Simulation summary

| Compound | Symmetry | Case | Theory | Remark | Result | experimental value |
|---|---|---|---|---|---|---|
| Ir<sub>6</sub>PbGe | P-6m2, no. 187 | - | DFT-PBE | doubtful | DOS near E<sub>F</sub> (about ±0.2 eV) 0.641 states/eV per atom | - |
| CoNiAl2 | P4/mmm | at 4 GPa | DFT-r2SCAN | without LO-TO splitting | top zone-centre optical mode 408 cm^-1 | - |
| CdCaF4 | Cmmm | - | DFT-PBE | - | computed minimum vertical band gap 4.640 eV | - |
| HfMoO<sub>5</sub> | C2/m, no. 12 | uniaxially strained by -0.8% along [100] | PET-OMat-S (machine-learned potential) | - | atomic volume 14.6 Å^3/atom | - |
| WMoSi<sub>4</sub> | Cmmm, no. 65 | - | rSCAN | - | DOS near E<sub>F</sub> (about ±0.2 eV) 0.067 states/eV per atom | - |
| KNa<sub>2</sub>AsO<sub>4</sub> | I-42m, no. 121 | keeping the KAg<sub>2</sub>AsO<sub>4</sub> lattice | SevenNet-l3i5 (machine-learned potential) | - | incompressibility 34 GPa | - |
| ZrTiO4 | Cmmm | +0.75% uniaxial strain along [001] | PET-MAD-S 1.6+D3(BJ) (machine-learned potential) | - | atomic volume 11.6 Å^3/atom | - |
| matlockite (PbFCl) | P4/nmm | -4.5% uniaxial strain along [001] | DFT-PBEsol | without LO-TO splitting | top zone-centre optical mode 292 cm^-1 | - |
| PbFe2ZrO6 | R3 | - | DFT-PBE | - | formation energy from the elements -1.80 eV per atom | - |
| Ba<sub>2</sub>YBiO<sub>6</sub> | P4/mmm, no. 123 | - | MACE-MPA-0+D3(BJ) (machine-learned potential) | without LO-TO splitting | top zone-centre optical mode 655 cm^-1 | - |
| BiSb<sub>5</sub>Se<sub>3</sub>Te<sub>6</sub> | - | isolated sheet, ε<sub>xx</sub> = +1.5%, other strain components zero, x ∥ shortest lattice vector | revPBE+D3(BJ) | - | harmonic average of the effective mass of holes over crystal directions 0.414 m_e | - |
| AgTe<sub>2</sub>Se | I4/mmm, no. 139 | - | DFT-r2SCAN | doubtful | DOS near E<sub>F</sub> (about ±0.2 eV) 0.504 states/eV per atom | - |
| lanthanum orthoniobate (LaNbO<sub>4</sub>) | Cmmm, no. 65 | - | DFT-PBEsol | - | harmonic average of the effective mass of holes over crystal directions 1.301 m_e | - |
| PtNi<sub>3</sub>Ge<sub>4</sub> | Pm, no. 6 | - | DFT-PBE | - | atomic volume 14.5 Å^3/atom | - |
| ZrTi2N3 | P-3m1 | - | DFT-PBE | - | formation energy from the elements -1.69 eV per atom | - |
| ε-molybdic anhydride | - | - | rev-vdW-DF2 | - | atomic volume 12.8 Å^3/atom | MoO3 (Pnma): volume = 12.68 Å³/atom (diffraction) |
| cadmium monoxide (CdO) | P4/nmm, no. 129 | keeping the SnO lattice | DFT (LDA) | - | DOS near E<sub>F</sub> (about ±0.2 eV) 0.612 states/eV per atom | - |
| BaAl<sub>2</sub> | Fd-3m, no. 227 | - | PET-OMat-S (machine-learned potential) | - | lowest optical phonon frequency at Γ (imaginary shown as negative) 98.79 cm^-1 | - |
| PbTiO3 | Amm2 | -3% biaxial strain in the (100) plane | MACE-MPA-0 (machine-learned potential) | - | elastic strain energy 10.39 meV atom⁻¹; average in-plane stress (tensile positive) -4.817 GPa | - |
| MgZn<sub>5</sub>O<sub>6</sub> | Cm, no. 8 | - | BLYP | - | computed bandgap energy 1.29 eV | - |
| L12 triiron aluminide | Pm-3m, no. 221 | - | vdW-DF | - | computed bandgap energy 0.00 eV | Fe3Al (Fm-3m): band gap = 0 eV (metallic, no gap) |
| In2GaAlN4 | Pm | - | DFT-r2SCAN | - | unit cell dimension a 5.482 angstrom; lattice constant b 3.336 angstrom; unit cell dimension c 5.780 angstrom; density 6.007 g/cm^3; average nearest-neighbor distance ⟨d<sub>NN</sub>⟩ 1.964 angstrom; conventional unit cell angle β 90.04 ° | - |
| ZrMoIr2Si2 | Pmc21 | - | DFT-r2SCAN | - | computed bandgap energy 0.00 eV | - |
| CuCd | Pm-3m, no. 221 | +1% equibiaxial strain in (001) | DFT-PBEsol | - | lowest optical phonon frequency at Γ (imaginary shown as negative) 163.5 cm^-1 | - |